DFT results

SnPb<sub>4</sub>Se<sub>4</sub>Te in R-3m
functional: PET-MAD-S 1.6 (machine-learned potential)
lowest optical phonon at the zone centre (negative if imaginary): 10.73 cm⁻¹

AgBaSbSe<sub>3</sub> in P2<sub>1</sub>/m, (010) surface, 12.7 Å film
functional: PBEsol
calculated band gap: 1.17 eV

SnAs in I4mm, (100) surface, 5.9 Å film
functional: PBEsol
density of states within about 0.2 eV of the Fermi level: 0.651 states/eV per atom

fluorite CeO<sub>2</sub>, (111) surface, 12.5 Å film
functional: r²SCAN+SOC
ionization potential: 6.55 eV
experiment: CeO2 (Fm-3m): ionisation energy = 7.55 eV (film, (111) face, photoelectron spectroscopy)

Mo2N3 in Cm, neutral N interstitial, 30-atom cell
functional: r²SCAN+D3(BJ)-ATM
calculated gap between filled and empty levels: 0.000 eV

Sn4PtS8Se2 in Cm, sheet, 1 layer
functional: HISS
electron affinity: 4.75 eV

HfNbIn in I4mm, (110) surface, 22.6 Å film
functional: r2SCAN
mean distance to the nearest neighbour: 2.922 Å
distance between the film's outermost nuclei: 20.84 Å
shortest distance between two atoms: 2.827 Å

V3W2Mo3 in Immm, (100) surface, 7.7 Å film
functional: HISS
remark: doubtful: it includes the strain energy of another functional's geometry
surface energy: 3.83 J/m2

BiYLa in I4/mmm, strontium-for-lanthanum substitution, 1 in 10
functional: PBEsol
density of states within about 0.4 eV of the Fermi level: 0.970 states/eV per atom

AuF<sub>2</sub> in Cmce
functional: LDA
calculated band gap: 0.00 eV

GaNb<sub>2</sub>Ti<sub>2</sub>C<sub>3</sub> in P6<sub>3</sub>/mmc, zirconium-for-titanium substitution, 25% Zr
functional: LDA+SOC
density of states within about 0.4 eV of the Fermi level: 0.458 states/eV per atom

In<sub>4</sub>BaSb<sub>2</sub> in C2/m, (010) surface, 12.7 Å film
functional: HISS
calculated band gap: 0.00 eV